| formula | symmetry | case | theory | remark | result | experiment |
|---|---|---|---|---|---|---|
| wurtzite TeZn | P6₃mc, no. 186 | -1% uniaxial strain along [0001] | bond-order (force field) | - | volume 27.3 Å³ per atom | unstrained TeZn (P63mc): volume = 27.59 Å³/atom (diffraction) |
| Ruddlesden-Popper Ba₂O₄Sn | I4/mmm, no. 139 | +1.5% biaxial strain in the (001) plane | PET-OMat-S (machine-learned potential) | - | lowest optical phonon at the zone centre (negative if imaginary) 102.6 cm⁻¹ | - |
| AsCdFHg | R3m, no. 160 | - | DFT-PBE | - | formation energy -0.55 eV per atom | - |
| La₂LuO₆Y | Pm, no. 6 | - | SevenNet-0 (machine-learned potential) | - | volume 15.5 Å³ per atom | - |
| Te₄Ti₅ | I4/m, no. 87 | at 8 GPa | DFT-PBE | - | volume 19.7 Å³ per atom | Te4Ti5 (I4/m) at ambient pressure: volume = 21.65 Å³/atom (diffraction) |
| BiSbTe₃ | - | free-standing 2D crystal | TPSS | doubtful | ionization potential 5.23 eV | - |
| Ca₂H₃NO₆ | P6̄2m, no. 189 | - | DFT-PBEsol | doubtful: the cell is unstable against strain in DFT | Young's modulus (Hill average) 73.15 GPa; Poisson's ratio (Hill average) 0.322 | - |
| CaPbTe₂ | P4/mmm, no. 123 | - | PW91 | - | calculated band gap 1.09 eV | - |
| Au₃Mg₂Zn | R3̄m, no. 166 | - | DFT-PBE | - | density 10.50 g/cm³; mean distance to the nearest neighbour 2.749 Å; lattice constant a 5.595 Å; lattice constant c 12.34 Å; mean distance from the Au site to its 6 nearest neighbours 2.736 Å | - |
| Pd | Im-3m | - | PW91 | - | density of states within about 0.2 eV of the Fermi level 1.243 states/eV per atom; mean Fermi velocity 4.915 10⁵ m/s | - |
| BiCa₂O₆Ta | P2₁/c, no. 14 | at 8 GPa | DFT-PBE | - | calculated band gap 0.28 eV | - |
| Ge₃V | Pm3̄n, no. 223 | - | DFT (LDA) | - | density of states within about 0.2 eV of the Fermi level 0.683 states/eV per atom; spin polarisation near the Fermi level -34.21 %; largest spin moment on one atom 1.268 μB | - |